{"formula": "CaC2-type cerium dicarbide", "xc": "r2SCANh", "spin magnetic moment μS on the cerium atom [μ_B]": 0.93, "experimental value": "ordered moment = 1.74 μB (tetragonal, for Ce, 4.2 K)"}
{"formula": "Pt2Ce", "sg": "Fd-3m, cubic", "xc": "r2SCAN+rVV10", "spin magnetic moment μS on the cerium atom [μ_B]": 0.99}
{"formula": "PtCe", "sg": "Cmcm, orthorhombic", "xc": "r2SCANh", "spin magnetic moment μS on the cerium atom [μ_B]": 1.05}
{"formula": "CeS", "sg": "Fm-3m", "xc": "r2SCAN+D4", "spin magnetic moment μS on the cerium atom [μ_B]": 1.02, "experimental value": "ordered moment = 0.57 μB (for Ce)"}
{"formula": "CdCeCsSe3", "sg": "Cmcm, orthorhombic", "xc": "revTPSS", "spin magnetic moment μS on the cerium atom [μ_B]": 0.99}
{"formula": "CeMoO4Cl", "sg": "Pc", "xc": "r2SCAN+D3", "remark": "D3 may have made this false", "spin magnetic moment μS on the cerium atom [μ_B]": 0.92, "spin magnetic moment μS on the molybdenum atom [μ_B]": 0.01}
{"formula": "cerium dialuminide (CeAl2)", "sg": "Fd-3m, cubic", "xc": "LAK", "spin magnetic moment μS on the cerium atom [μ_B]": 0.97, "experimental value": "ordered moment = 0.89 μB (for Ce, maximum value in modulated-moment structure)"}
{"formula": "cerium tritelluride (CeTe3)", "sg": "Cmcm, orthorhombic", "xc": "MS2", "spin magnetic moment μS on the cerium atom [μ_B]": 0.96}
{"formula": "RhCeAs", "sg": "Pnma, orthorhombic", "xc": "B3LYP", "spin magnetic moment μS on the cerium atom [μ_B]": 1.00}
{"formula": "Ce7Ni3", "sg": "P63mc", "xc": "r2SCAN+D3", "remark": "it relaxed far from the starting structure", "spin magnetic moment μS on the cerium atom [μ_B]": 0.43}
{"formula": "Bi4Pd3Ce3", "sg": "I-43d, cubic", "xc": "BLYP", "spin magnetic moment μS on the cerium atom [μ_B]": 0.74}
{"formula": "CeTl2P2S7", "sg": "P2_1/c, monoclinic", "xc": "SCAN", "spin magnetic moment μS on the cerium atom [μ_B]": 0.98}
{"formula": "cerium tetraboride (CeB4)", "sg": "P4/mbm, tetragonal", "xc": "r2SCAN-L", "spin magnetic moment μS on the cerium atom [μ_B]": 0.00}
{"formula": "CeCu2Si2", "sg": "I4/mmm", "xc": "PBE0", "spin magnetic moment μS on the cerium atom [μ_B]": 0.98, "experimental value": "ordered moment = 0.1 μB (ThCr2Si2 type, for Ce, incommensurate spin-density-wave order, neutron diffraction)"}
{"formula": "Ru4CeP12", "sg": "Im-3, cubic", "xc": "r2SCAN+D4", "spin magnetic moment μS on the cerium atom [μ_B]": 0.68}
{"formula": "Ce2O3", "sg": "P-3m1", "xc": "LAK", "spin magnetic moment μS on the cerium atom [μ_B]": 0.92}
{"formula": "Ce6Si4S17", "sg": "P-1, triclinic", "xc": "r2SCAN+D4", "spin magnetic moment μS on the cerium atom [μ_B]": 1.00}
{"formula": "CeNaP2Se6", "sg": "P2_1/c, monoclinic", "xc": "vdW-DF-cx", "spin magnetic moment μS on the cerium atom [μ_B]": 0.98}
{"formula": "In5RhCe", "sg": "P4/mmm, tetragonal", "xc": "vdW-DF2", "spin magnetic moment μS on the cerium atom [μ_B]": 1.03, "experimental value": "ordered moment = 0.8 μB (tetragonal, for Ce)"}
{"formula": "skutterudite Fe4CeP12", "xc": "AM05", "spin magnetic moment μS on the cerium atom [μ_B]": 0.00}
{"formula": "B1 cerium nitride", "xc": "OFR2", "spin magnetic moment μS on the cerium atom [μ_B]": 0.46}
{"formula": "cerium hexaboride (CeB6)", "sg": "Pm-3m, cubic", "xc": "optB86b-vdW", "spin magnetic moment μS on the cerium atom [μ_B]": 0.69, "experimental value": "ordered moment = 0.7 μB (CaB6 type, for Ce, 1.3 K)"}
{"formula": "CeIn3", "sg": "Pm-3m", "xc": "r2SCAN+D4", "spin magnetic moment μS on the cerium atom [μ_B]": 0.95, "experimental value": "ordered moment = 0.6 μB (for Ce, neutron scattering)"}
{"formula": "monazite-type cerium(III) phosphate", "xc": "MS2", "spin magnetic moment μS on the cerium atom [μ_B]": 0.95}
{"formula": "CeOs4P12", "sg": "Im-3", "xc": "r2SCANh", "spin magnetic moment μS on the cerium atom [μ_B]": 0.82}
{"formula": "CeRu2Si2", "sg": "I4/mmm", "xc": "HSE06+D3", "spin magnetic moment μS on the cerium atom [μ_B]": 0.95}
{"formula": "Al3Ni2Ce", "sg": "P6/mmm, hexagonal", "xc": "PBE0", "spin magnetic moment μS on the cerium atom [μ_B]": 0.98}
{"formula": "AlCe3", "sg": "P6_3/mmc, hexagonal", "xc": "HSEsol", "spin magnetic moment μS on the cerium atom [μ_B]": 1.18}
{"formula": "Co3CeB2", "sg": "P6/mmm, hexagonal", "xc": "PBE", "spin magnetic moment μS on the cerium atom [μ_B]": 0.00, "spin magnetic moment μS on the cobalt atom [μ_B]": 0.00}
{"formula": "zircon-type cerium vanadate", "xc": "PBE0", "spin magnetic moment μS on the cerium atom [μ_B]": 0.95}
{"formula": "Ga3Ce3Ge2O10S3", "sg": "P-62c, hexagonal", "xc": "rev-vdW-DF2", "spin magnetic moment μS on the cerium atom [μ_B]": 0.92}
{"formula": "In5CoCe", "sg": "P4/mmm, tetragonal", "xc": "rev-vdW-DF2", "spin magnetic moment μS on the cerium atom [μ_B]": 0.76, "spin magnetic moment μS on the cobalt atom [μ_B]": 0.01}